crystal & symmetry & system & theory & result & experiment \\
\hline
Ga4GeO7 & Pmn21 & - & DFT (r2SCAN) & shear modulus 23 GPa; modulus of elasticity 59 GPa & - \\
hexagonal V$_2$InC(0001) surface & No. 194 & - & DFT (r2SCAN) & surface energy γ 1.71 J/m^2 & - \\
orthorhombic perovskite BiInO$_3$ & No. 33 & - & DFT (r2SCAN) & compression modulus 105 GPa & - \\
orthorhombic Sc$_2$GeAs & No. 63 & - & DFT (r2SCAN) & theoretical density 4.95 g/cc; signed distance to the hull of all other phases (positive above) 12 meV per atom; cohesive energy per atom 4.92 eV/atom; DOS at E$_F$ 0.32 per eV per atom & - \\
Ba2ZnN2 & I4/mmm & - & DFT (r2SCAN) & V/N 22.5 Å³ per atom & volume 22.51 Å³/atom (diffraction) \\
pyrochlore Lu$_2$Ti$_2$O$_7$ & - & - & r2SCANh & ΔE$_f$ -3.64 eV/atom & - \\
hexagonal SrPd$_3$Ga$_2$ & No. 191 & - & DFT (r2SCAN) & ΔE$_f$ -0.81 eV/atom & - \\
orthorhombic LaRhCu & No. 62 & - & DFT (r2SCAN) & ΔE$_f$ -0.48 eV/atom & - \\
Ti2SnO6 & P-31m & - & perturbation theory for the dielectric response (r2SCAN) & ε$_∞$ (polaron model input) 5.64 & - \\
orthorhombic ScTi$_4$N$_5$ & No. 71 & - & DFT (r2SCAN) & shear modulus 193.8 GPa; modulus of elasticity 472 GPa & - \\
monoclinic Sc$_5$S$_7$ & No. 12 & - & DFT (PBEsol) & theoretical density 3.34 g/cc; signed distance to the hull of all other phases (positive above) 37 meV per atom; DOS at E$_F$ 0.22 per eV per atom & - \\
tetragonal Zn$_2$SiTe$_4$(100) surface & No. 121 & - & r2SCAN+rVV10 & surface energy γ 0.44 J/m^2 & - \\
orthorhombic HfCrB$_4$ & No. 65 & - & DFT (r2SCAN) & theoretical density 8.54 g/cc; signed distance to the hull of all other phases (positive above) 21 meV per atom; cohesive energy per atom 6.46 eV/atom; DOS at E$_F$ 0.24 per eV per atom & - \\
cubic CdPb$_7$ & No. 225 & - & DFT (r2SCAN) & ΔE$_f$ 0.03 eV/atom & - \\
orthorhombic SnS & No. 62 & - & hybrid DFT (HSE06) & calculated direct gap E$_g$^dir 1.48 eV; calculated E$_g$ (with SOC) 1.17 eV & smallest direct gap 1.39 eV (alpha-SnS, orthorhombic Pnma, single crystal, 27 K, spectroscopic ellipsometry), band gap 1.01 eV (powder, diffuse reflectance spectroscopy) \\
monoclinic CaSmMgNbO$_6$ & No. 7 & - & Boltzmann equation in r2SCAN & wave-like tunneling fraction of the lattice thermal conductivity at 300 K calculated with r2SCAN 14.43 %; ratio of maximum to minimum directional lattice thermal conductivity at 300 K from the Boltzmann transport equation with the r2SCAN functional 1.19; worst-direction phonon thermal conductivity k$_{ph}$ at 300 K (Boltzmann transport, r2SCAN) 3.07 W/(m K); mean fractional phonon linewidth ⟨Γ/ω⟩ at T = 300 K from r²SCAN 2.4 %; average κ$_L$ at 300 K (BTE, r2SCAN) 3.38 W/(m K) & - \\
hexagonal CsNbTe$_3$ & No. 186 & - & r2SCAN+rVV10 & V/N 35.7 Å³ per atom & - \\
monoclinic BaRh$_2$Si$_9$ & No. 15 & - & hybrid DFT (HSE06) & ΔE$_f$ -0.46 eV/atom & - \\
MgAuGa & P-62m & - & r2SCAN+rVV10 & shear modulus 37 GPa; modulus of elasticity 98 GPa & - \\
La3GaOS5 & Pnma & - & DFT (r2SCAN) & V/N 22.0 Å³ per atom & volume 21.67 Å³/atom (diffraction) \\
rhombohedral Li$_7$TaO$_6$ & No. 146 & gap: HSE06, wavelength: 589, thickness: 500 & an independent-particle absorption spectrum (r2SCAN, shifted to HSE06's gap) & calculated optical absorption edge minus bandgap 0.23 eV; refractive index at a wavelength of 589 nm 1.81; refractive-index anisotropy at 589 nm 0.036 & - \\
ZrI2 & R3m & - & AMSET without the carriers' screening of phonons (r2SCAN's bands fitted to HSE06's, with spin-orbit coupling) & POP share of the total hole scattering rate at 900 K (pure crystal) 33 %; p-type power factor anisotropy at 900 K (AMSET, best-axis peak over worst-axis value at the same doping) 22.0; p-type PF_max (AMSET, best axis, 900 K) 111.8 μW/(cm K²); electrical conductivity σ computed with AMSET for 10¹⁹ cm⁻³ hole doping at 900 K 196 S/cm; μ$_h$ (p = 10¹⁹ cm⁻³, 900 K, AMSET) 119 cm²/Vs & - \\
tetragonal Ag$_2$CdGeTe$_4$ & No. 82 & - & AMSET (on HSE06's bands) & photodiode electron mobility μ$_n$ 1709.3 cm²/Vs; photodiode hole mobility μ$_h$ 123.9 cm²/Vs & - \\
LiTaO2 & P63/mmc & - & hybrid DFT (HSE06) & calculated direct gap E$_g$^dir 2.71 eV & - \\
FeSbTe & P21/c & - & rev-vdW-DF2 & V/N 20.4 Å³ per atom & - \\
rock-salt BaTe & Fm-3m & - & DFT (PBEsol) & shear modulus 18 GPa; modulus of elasticity 45 GPa & - \\
orthorhombic CsSmMnSe$_3$(041) surface & No. 63 & - & DFT (r2SCAN) & surface energy γ 0.39 J/m^2 & - \\
Ba7Al4Ge9 & Fmm2 & - & DFT (r2SCAN) & theoretical density 4.91 g/cc; signed distance to the hull of all other phases (positive above) 2 meV per atom; cohesive energy per atom 3.80 eV/atom; DOS at E$_F$ 0.37 per eV per atom & - \\
tetragonal Fe$_5$Al$_4$ & No. 139 & - & DFT (r2SCAN) & ΔE$_f$ -0.17 eV/atom & - \\
rhombohedral Y$_9$Al$_5$S$_{21}$ & No. 146 & - & hybrid DFT (HSE06) & ΔE$_f$ -1.94 eV/atom & - \\
orthorhombic NbI$_2$Br$_2$(031) surface & No. 71 & - & r2SCAN+rVV10 & surface energy γ 0.15 J/m^2 & - \\
orthorhombic MgZnO$_2$ & No. 33 & - & DFT (r2SCAN) & Debye sound velocity 3.68 km/s; longitudinal sound velocity along the fastest direction 6.94 km/s; lowest elastic wave velocity along any direction 3.23 km/s; longitudinal acoustic impedance of the polycrystalline aggregate 29.1 MRayl; amorphous limit of the lattice thermal conductivity at 300 K from the Cahill model 1.17 W/(m K) & - \\